First-principles data

Task: estimate the r2SCAN+U result for the scandium aluminum chromium oxide Sc2AlCrO6 [R3].
Answer: atomic volume 10.2 Å^3/atom

Task: estimate the PBE result for the Sc-Ru-Ir compound Sc8Ru3Ir2 [Pm-3m].
Answer: atomic volume 20.1 Å^3/atom

Task: estimate the r2SCAN+rVV10 result for the sodium strontium bismuth oxide NaSrBiO3 [P31].
Answer: atomic volume 16.0 Å^3/atom

Q: What does r2SCAN give for the tantalum rhodium boride TaRh3B [Pm-3m]?
A: The atomic volume is 13.4 Å^3/atom.

Task: estimate the r2SCAN result for K2PdPo2 [Immm].
Answer: atomic volume 35.1 Å^3/atom

Task: estimate the r2SCAN result for the Co-Be compound Co4Be [P-3m1].
Answer: atomic volume 10.2 Å^3/atom

Q: What does r2SCAN+rVV10 give for AgPbAuTeSe [Cmc21]?
A: The atomic volume is 26.8 Å^3/atom.

Q: What does r2SCAN give for the thallium silver copper oxide TlAgCuO4 [C2/c]?
A: The atomic volume is 11.8 Å^3/atom.

Task: estimate the r2SCAN result for the lithium manganese hydride LiMn2H4 [Fd-3m].
Answer: atomic volume 7.8 Å^3/atom

Q: What does vdW-DF-cx give for ordered Sr0.5Ca0.5Se0.5S0.5 [P4/mmm]?
A: The atomic volume is 26.3 Å^3/atom.

Q: What does r2SCAN give for the Li-Gd-Mg-Cu compound LiGdMg4Cu2 [Immm]?
A: The atomic volume is 20.0 Å^3/atom.

As measured, PrSF (P4/nmm) has a volume of 18.06 Å³/atom (diffraction).
Task: estimate the PBE result for PrSF [P4/nmm].
Answer: atomic volume 18.7 Å^3/atom

Task: estimate the PBE result for Cs2Pt2CrS4 [Cmcm].
Answer: atomic volume 28.4 Å^3/atom

Experimentally, NaMnO2 (C2/m) has a volume of 10.70 Å³/atom (diffraction).
Task: estimate the r2SCAN+U result for the sodium manganese oxide NaMnO2 [I41/amd].
Answer: atomic volume 10.4 Å^3/atom

Q: What does r2SCAN+rVV10 give for the lead oxide Pb29O50 [Pm] (NM calculation)?
A: The atomic volume is 16.7 Å^3/atom.

Q: What does PBE give for LiPbF3 [R3c]?
A: The atomic volume is 13.4 Å^3/atom.

In the lab, BaRhO3 (P63/mmc) shows a volume of 13.78 Å³/atom (diffraction).
Q: What does r2SCAN give for the barium rhodium oxide BaRhO3 [Cmcm]?
A: The atomic volume is 13.3 Å^3/atom.

Task: estimate the r2SCAN+U result for Fe3Cr3O8 [P-42m].
Answer: atomic volume 10.7 Å^3/atom

Q: What does r2SCAN+U give for the barium yttrium iron oxide BaYFe4O7 [P21]?
A: The atomic volume is 13.9 Å^3/atom.

Task: estimate the r2SCAN result for Zr3Ti2Sb3S [P63/mcm].
Answer: atomic volume 19.7 Å^3/atom

Q: What does r2SCAN give for the Ra-Ca-Sn compound RaCaSn [Pnma]?
A: The atomic volume is 40.0 Å^3/atom.

Q: What does r2SCANh give for BC2N [R3m]?
A: The atomic volume is 5.8 Å^3/atom.

Q: What does r2SCAN+rVV10 give for BaAg2SiTe4 [I-42m]?
A: The atomic volume is 31.5 Å^3/atom.

When CsVCl3 (P63/mmc) is measured, the volume is 27.28 Å³/atom (diffraction).
Q: What does HSE06 give for hexagonal perovskite CsVCl3?
A: The atomic volume is 28.9 Å^3/atom.

Task: estimate the r2SCAN result for the La-Ni-Cu compound LaNi4Cu [P-6m2].
Answer: atomic volume 14.2 Å^3/atom

Experiment gives H4SO5 (P21/c) a volume of 9.63 Å³/atom (160 K, diffraction).
Q: What does r2SCAN give for (H3O)H2SO4(HSO4)·H2O [P1] (NM calculation)?
A: The atomic volume is 10.8 Å^3/atom.

Q: What does r2SCAN+rVV10 give for the hafnium zirconium lead antimonide Hf2Zr3PbSb3 [Cmcm]?
A: The atomic volume is 22.0 Å^3/atom.

Task: estimate the r2SCAN result for the La-Mg-Cu compound LaMgCu2 [R-3m].
Answer: atomic volume 20.9 Å^3/atom

Q: What does r2SCAN give for MoBP [P63/mmc]?
A: The atomic volume is 11.3 Å^3/atom.

Q: What does PBE give for AgBrCl4 [C2/c]?
A: The atomic volume is 31.1 Å^3/atom.

Q: What does r2SCAN give for the thulium platinum phosphide TmPtP [P-6m2]?
A: The atomic volume is 18.4 Å^3/atom.

Task: estimate the r2SCAN result for CsNaAg2F5 [P4/mmm].
Answer: atomic volume 16.3 Å^3/atom